First-principles data

| formula | space group | system | functional | remark | result | expt. |
|---|---|---|---|---|---|---|
| Li₂H₂OS | Pm | - | PBE+D3(BJ) | - | mean atomic volume 10.5 Å3/atom | - |
| SnZrSe₄ | I4̄ | - | r²SCAN+rVV10 | - | average electron effective mass 0.65 m_e | - |
| La2Zr2O7 | Fd-3m | -2.4% uniaxial strain along [001], other dimensions held | SCAN | - | average electron effective mass 1.03 m_e | - |
| D023 Pd₃Mn | I4/mmm | magnetic moments reversed on every other (001) plane | GGA-PBE | - | mean atomic volume 15.1 Å3/atom | Pd3Mn (I4/mmm): volume 14.83 Å³/atom (diffraction) |
| Nb₂SnTe₆ | - | 2D sheet | SCAN | - | work function Φ 4.77 eV | - |
| ordered Zr₀.₅Ti₀.₅O₂ | I4̄m2 | +4.5% (001) biaxial strain, out-of-plane dimension fixed | rigid-ion Morse (force field) | - | total energy per atom referenced to zero strain 72.44 meV/atom; average in-plane stress (σ_xx + σ_yy)/2 (tensile > 0) 17.41 GPa | - |
| ScSbSTe₂ | R3m | - | LDA | - | calculated E_g 0.00 eV | - |
| VTi₂ZrO₈ | Cm | - | r²SCAN | - | mean atomic volume 12.6 Å3/atom | - |
| Pt10In2CTe | Pmmm | - | optB88-vdW | doubtful: it includes the strain energy of another functional's geometry | formation enthalpy 0.10 eV atom⁻¹ | - |
| AlSc₃Si | Pm3̄m | - | PET-OMat-S (machine-learned potential) | - | bulk modulus B_0 61 GPa | - |
| InScN2 | P3m1 | - | PET-OMat-S (machine-learned potential) | - | formation enthalpy -0.85 eV atom⁻¹ | - |
| MgY2S4 | P-6m2 | - | HSE | - | calculated E_g 2.68 eV | MgY2S4 (phase not stated): band gap 2.38 eV (monoclinic) |
| NiCo₃Fe₂ | P3m1 | - | EAM (force field) | - | VRH shear modulus G 48.89 GPa; VRH Young's modulus 132.3 GPa; second-order elastic constant C11 260.3 GPa; second-order elastic constant C12 112.2 GPa; second-order elastic constant C13 81.44 GPa; second-order elastic constant C33 280.6 GPa | - |
| w-aluminum nitride | - | under uniaxial strain of +1.6% in the [0001] direction | r²SCAN | - | reciprocal of the direction-averaged inverse hole effective mass 0.784 m_e; total energy per atom referenced to zero strain 2.801 meV/atom; tension-positive uniaxial stress 5.709 GPa | - |
| GaInO₃ | R3̄ | - | GGA-PBEsol | - | mean atomic volume 11.2 Å3/atom | GaInO3 (P63/mmc): volume 11.42 Å³/atom (diffraction) |
| ordered Hf₀.₅Zr₀.₅O₂ | Cmmm | under uniaxial strain of +2% in the [001] direction | LAK | - | mean atomic volume 13.0 Å3/atom | - |